First-principles data

r2SCAN run on cubic Ba2UMnS6 (space group Fm-3m), +1.5% uniaxial strain along [110] finished: net spin moment = 0.50 μB/atom
r2SCAN run on triclinic Ni4Al5 (space group P-1) finished: average volume per atom = 12.3 A^3/atom
r2SCAN run on tetragonal Ba5Bi2O2 (space group P4/mmm) finished: electron effective mass m* = 0.22 m₀
PBEsol run on cubic MgBe3Se4 (space group P-43m), -3% biaxial strain in the (001) plane finished: average volume per atom = 18.5 A^3/atom
PBEsol run on hcp Pt (space group P63/mmc) finished: average volume per atom = 15.1 A^3/atom; vs experimental value: Pt (Fm-3m): volume = 15.09 Å³/atom (diffraction)
r2SCAN run on tetragonal KRbCu2C4 (space group P4/mmm) finished: average volume per atom = 23.7 A^3/atom
AM05 run on orthorhombic Mn2CoPb3 (space group Cmmm) (remark: doubtful: it includes the strain energy of another functional's geometry) finished: ΔEf = 0.37 eV per atom
PBEsol+D3(BJ) run on MgCdHg4Zn2Te8 (space group Cm) finished: calculated direct band gap = 0.167 eV
HSE06+D3(BJ) run on monoclinic V3TeSe5 (space group Cm), on the lattice of Ta3TeSe5 finished: spin polarisation of the electronic states near the Fermi level = 25.50 %, maximum local spin moment = 1.699 μB
PBEsol run on tetragonal In3Ga2As5 (space group I-4m2) finished: calculated band-gap energy = 0.00 eV
EV93 run on trigonal SiC (space group P3m1), -2% uniaxial strain along [1-100] finished: calculated direct band gap = 2.952 eV; vs experimental value: unstrained SiC (3C, F-43m): smallest direct gap = 6.0 eV (298 K)
r2SCAN run on cubic AuRh7 (space group Fm-3m) (remark: doubtful) finished: bulk modulus B0 = 261 GPa
r2SCAN run on orthorhombic Mg4Mo3WN8 (space group Imm2), -2% biaxial strain in the (001) plane finished: average volume per atom = 9.4 A^3/atom
r²SCAN+D3(BJ) run on NaC9H7O7 (space group P-1), -1% uniaxial strain along [001] finished: calculated band-gap energy = 3.48 eV
PBEsol run on hexagonal SrPdCu4 (space group P-6m2), -1.5% biaxial strain in the (0001) plane finished: average volume per atom = 15.5 A^3/atom
r2SCAN run on cubic Cr3Ru (space group Pm-3n), on the lattice of Cr3Co finished: maximum local spin moment = 0.000 μB, ν (Hill average) = 0.343, longitudinal wave velocity of the polycrystalline aggregate = 7.816 km/s, shear sound speed (polycrystalline) = 3.817 km/s, Debye temperature (elastic) = 570.7 K